Computed values

| crystal | space group | system | method | remark | result | experiment |
|---|---|---|---|---|---|---|
| orthorhombic AgNSe2 | No. 44 | - | PBE+D3(BJ) | - | formation energy 0.56 eV/atom | - |
| NaLaZr2O6 | P4/mmm | - | MACE-MPA-0+D3(BJ) (machine-learned potential) | - | Voigt–Reuss–Hill shear modulus 69.08 GPa; Hill Young's modulus EH 182.7 GPa; c11 305.8 GPa; c12 83.51 GPa; c13 108.9 GPa; c33 335.1 GPa | - |
| cubic BiNiCuAg | No. 216 | on the lattice of AgCuNiSn | PBE | - | DOS within ~0.2 eV of EF 0.342 states/eV per atom; mean magnitude of the group velocity on the Fermi surface 6.526 10⁵ m/s; maximum local spin moment 0.000 μ_B | - |
| tetragonal ZnCdS2 | No. 115 | -4.5% biaxial strain in the (001) plane | PBE | - | static εr 9.7 | - |
| TiWO4 | I-4m2 | - | MS2 | - | cell volume per atom 10.9 A^3/atom | - |
| monoclinic CSi9 | No. 8 | -2.4% uniaxial strain along [001] | r2SCAN | - | strain-induced change in total energy 7.422 meV per atom; uniaxial tensile stress (negative in compression) -5.561 GPa | - |
| CdPTe3 | C2/m | - | PBE+D3(BJ) | - | a 6.987 Å; unit cell dimension b 12.10 Å; lattice constant c 7.431 Å; density 5.837 g/cm3; average nearest-neighbor distance 2.529 Å; β angle of the conventional unit cell 107.6 degrees | - |
| Ga3AlAs4 | P1 | Cm order with 42% unlike pairs | r²SCANh | - | calculated bandgap 1.58 eV | Ga0.75Al0.25As (alloy, F-43m): band gap 1.81 eV (film, 300 K, direct, reflectivity) |
| orthorhombic VTi | No. 59 | - | PET-MAD-S 1.6 (machine-learned potential) | - | cell volume per atom 15.1 A^3/atom | - |
| orthorhombic ZrHfMgBaO6 | No. 47 | - | r2SCAN | doubtful | orientationally averaged effective hole mass (harmonic average) 1.372 m_e | - |
| Cs2PdBr4 | P4/mmm | - | LDA | - | calculated bandgap 1.39 eV | - |
| hexagonal HgCaOS | No. 186 | - | PBEsol | without LO-TO splitting | highest optical phonon frequency at Γ 512 cm-1 | - |
| rhombohedral FeBi2ScO6 | No. 146 | -2% biaxial strain in the (0001) plane | PBE | - | cell volume per atom 13.2 A^3/atom | - |
| rhombohedral Cr3RhCa6O12 | No. 148 | - | PBE+U | - | formation energy -2.73 eV/atom | - |
| In4Ga3P6As | R3m | - | PBEsol | - | a 4.041 Å; lattice constant c 69.71 Å; density 4.696 g/cm3; average nearest-neighbor distance 2.447 Å | - |
| zincblende GaN | No. 216 | - | PBE | without LO-TO splitting | highest optical phonon frequency at Γ 513 cm-1 | highest zone-centre phonon 552 cm⁻¹ |
| orthorhombic CuCoC2 | No. 38 | - | PBE | - | a 2.503 Å; unit cell dimension b 3.902 Å; lattice constant c 7.130 Å; density 6.988 g/cm3; average nearest-neighbor distance 1.715 Å | - |
| rhombohedral Fe7O8 | No. 166 | -3% uniaxial strain along [0001] | r2SCAN | - | net magnetic moment μ 0.29 μB per atom | - |
| NaBaTiBiO6 | F-43m | at 12 GPa | revPBE | - | effective mass of electrons 0.35 m_e | - |
| orthorhombic NiPtGe2 | No. 31 | +1% biaxial strain in the (001) plane | WC | - | cell volume per atom 15.1 A^3/atom | - |
| monoclinic Re4S5Se3 | No. 6 | -4.5% biaxial strain in the (001) plane | PBE+D3(BJ) | - | d_max from Re to its first coordination shell 2.915 Å; strain along the (001) plane normal 3.270 % | - |
| rhombohedral Bi | R-3m | at 4.5 GPa | PBE | doubtful | DOS within ~0.2 eV of EF 0.065 states/eV per atom; direction-averaged Drude plasma frequency 2.674 eV; ħω_p,ab 2.983 eV; c-axis unscreened plasma energy 1.910 eV; bulk resistivity × MFP, directional mean 57.80 10⁻¹⁶ Ω m²; resistivity–mean free path product in the basal plane 47.89 10⁻¹⁶ Ω m² | - |
| cubic SnC7 | No. 215 | - | PBE | - | effective mass of electrons 0.51 m_e | - |
| wurtzite ZnSe | - | +1.5% biaxial strain in the (0001) plane, other dimensions held | LDA | - | calculated minimum vertical band gap 1.039 eV | unstrained ZnSe (wurtzite, P63mc): band gap 2.8 eV (0 K, direct) |